DFT results

* D03 Fe3Ge: GGA-PBEsol unit-cell parameter a 5.636 Å, mass per unit volume 8.913 g/cm³, mean nearest-neighbor separation 2.440 Å, average bond length from Fe to its 8 closest atoms 2.440 Å [experiment: Fe3Ge (Fm-3m): a = 5.77 Å (nanostructure, HAADF-STEM)]
* hexagonal Ru3Ir in P63/mmc, No. 194: r²SCAN unit-cell parameter a 5.434 Å, c lattice constant 4.294 Å, mass per unit volume 14.98 g/cm³, mean nearest-neighbor separation 2.656 Å, average bond length from Ru to its 12 closest atoms 2.687 Å
* Ni3GaTe2, sheet, two layers, turned 180°, Te over Te: r2SCAN+D3(BJ) unit-cell parameter a 3.932 Å, mean nearest-neighbor separation 2.443 Å, separation of the outermost nuclei along the surface normal 13.69 Å, center-to-center interlayer distance 8.688 Å
* orthorhombic HgRu2P in Cmcm, No. 63: r²SCAN unit-cell parameter a 3.091 Å, unit cell dimension b 13.44 Å, c lattice constant 6.018 Å, mass per unit volume 11.53 g/cm³, mean nearest-neighbor separation 2.440 Å, average bond length from Hg to its 13 closest atoms 3.037 Å
* trigonal Mg2Ag3In in P-3m1, No. 164: r²SCAN unit-cell parameter a 4.720 Å, c lattice constant 5.744 Å, mass per unit volume 7.299 g/cm³, mean nearest-neighbor separation 2.843 Å, average bond length from In to its 8 closest atoms 2.904 Å
* hexagonal molybdenum dinitride in P-6m2, No. 187: HSE unit-cell parameter a 2.887 Å, c lattice constant 3.851 Å, mass per unit volume 7.406 g/cm³, mean nearest-neighbor separation 1.616 Å, average bond length from Mo to its 6 closest atoms 2.072 Å
* LaAg2Al2 in I4/mmm: r²SCAN unit-cell parameter a 4.530 Å, c lattice constant 10.46 Å, mass per unit volume 6.320 g/cm³, mean nearest-neighbor separation 2.767 Å, average bond length from Al to its 5 closest atoms 2.616 Å
* SnHgSe2, two-dimensional (2D) nanosheet: r2SCAN+D3(BJ) unit-cell parameter a 4.212 Å, mean nearest-neighbor separation 2.674 Å, separation of the outermost nuclei along the surface normal 5.065 Å
* post-perovskite MgGeO3 in Cmcm: HSE unit-cell parameter a 2.804 Å, unit cell dimension b 9.334 Å, c lattice constant 6.920 Å, mass per unit volume 5.315 g/cm³, mean nearest-neighbor separation 1.925 Å, average bond length from Ge to its 6 closest atoms 1.900 Å [experiment: MgGeO3 (ilmenite, R-3): density 4.97 g/cm³]
* Rh2CoAl3 in Cmmm: GGA-PBEsol unit-cell parameter a 4.150 Å, unit cell dimension b 12.43 Å, c lattice constant 2.946 Å, mass per unit volume 7.553 g/cm³, mean nearest-neighbor separation 2.509 Å, average bond length from Al to its 8 closest atoms 2.544 Å
* cubic barium stannate in Pm-3m, No. 221: GGA-PBEsol unit-cell parameter a 4.125 Å, mass per unit volume 7.194 g/cm³, mean nearest-neighbor separation 2.233 Å, average bond length from Ba to its 12 closest atoms 2.917 Å [experiment: a = 4.116 Å (cubic), density 7.232 g/cm³ (perovskite type, X-ray cell volume)]
* tetragonal PdCu4Au2 in P-4m2, No. 115: r²SCAN unit-cell parameter a 3.743 Å, c lattice constant 7.389 Å, mass per unit volume 12.10 g/cm³, mean nearest-neighbor separation 2.568 Å, average bond length from Cu to its 8 closest atoms 2.622 Å
* cubic ScAgCuIn in F-43m, No. 216: r²SCAN unit-cell parameter a 6.566 Å, mass per unit volume 7.770 g/cm³, mean nearest-neighbor separation 2.843 Å, average bond length from In to its 8 closest atoms 2.843 Å
* KGdS2 in R-3m: GGA-PBEsol unit-cell parameter a 4.040 Å, c lattice constant 21.74 Å, mass per unit volume 4.223 g/cm³, mean nearest-neighbor separation 2.864 Å, average bond length from S to its 3 closest atoms 2.762 Å [experiment: a = 4.072 Å (X-ray diffraction)]
* rhombohedral HgSbAs in R3m, No. 160: GGA-PBEsol unit-cell parameter a 3.891 Å, c lattice constant 17.89 Å, mass per unit volume 8.440 g/cm³, mean nearest-neighbor separation 2.834 Å, average bond length from Sb to its 3 closest atoms 2.727 Å
* rhombohedral CaTlSeBr in R3m, No. 160: r2SCAN+rVV10 unit-cell parameter a 4.223 Å, c lattice constant 24.09 Å, mass per unit volume 5.401 g/cm³, mean nearest-neighbor separation 2.968 Å, average bond length from Ca to its 6 closest atoms 2.936 Å
* tetragonal HfPd in P4/nmm, No. 129: r²SCAN unit-cell parameter a 3.402 Å, c lattice constant 6.279 Å, mass per unit volume 13.02 g/cm³, mean nearest-neighbor separation 2.749 Å, average bond length from Pd to its 14 closest atoms 3.036 Å
* CrFeSi2 in Fm-3m: GGA-PBEsol unit-cell parameter a 5.587 Å, mass per unit volume 6.247 g/cm³, mean nearest-neighbor separation 2.419 Å, average bond length from Si to its 8 closest atoms 2.419 Å
* CdI2-type tin diselenide: HSE06+D3 unit-cell parameter a 3.813 Å, c lattice constant 6.330 Å, mass per unit volume 5.763 g/cm³, mean nearest-neighbor separation 2.699 Å, average bond length from Se to its 3 closest atoms 2.699 Å [experiment: a = 3.83 Å (CdI2-type layered, single crystal, HRTEM), density 6.01 g/cm³ (trigonal)]
* tetragonal ordered Cs0.5K0.5GaPb in P4mm, No. 99: r²SCAN unit-cell parameter a 4.772 Å, c lattice constant 9.314 Å, mass per unit volume 5.683 g/cm³, mean nearest-neighbor separation 3.165 Å, average bond length from Ga to its 4 closest atoms 2.942 Å
* hexagonal niobium disulfide in P63mc, No. 186: r2SCAN+D3(BJ) unit-cell parameter a 3.365 Å, c lattice constant 11.92 Å, mass per unit volume 4.460 g/cm³, mean nearest-neighbor separation 2.471 Å, average bond length from S to its 3 closest atoms 2.471 Å [experiment: NbS2 (rhombohedral, R3m): density 4.4 g/cm³ (298 K)]
* tetragonal antimony in I41/amd, No. 141: r²SCAN (remark: doubtful: the k-mesh, or the interpolation on it, may be too coarse) unit-cell parameter a 6.020 Å, c lattice constant 3.217 Å
* L12-ordered CrPt3: GGA-PBEsol unit-cell parameter a 3.860 Å, mass per unit volume 18.40 g/cm³, mean nearest-neighbor separation 2.729 Å, average bond length from Cr to its 12 closest atoms 2.729 Å [experiment: a = 3.874 Å (quoted Cr-Cr distance along the cube edge)]
* tetragonal TaPt2Ni in I4/mmm, No. 139: r²SCAN unit-cell parameter a 3.858 Å, c lattice constant 7.801 Å, mass per unit volume 18.01 g/cm³, mean nearest-neighbor separation 2.728 Å, average bond length from Pt to its 12 closest atoms 2.738 Å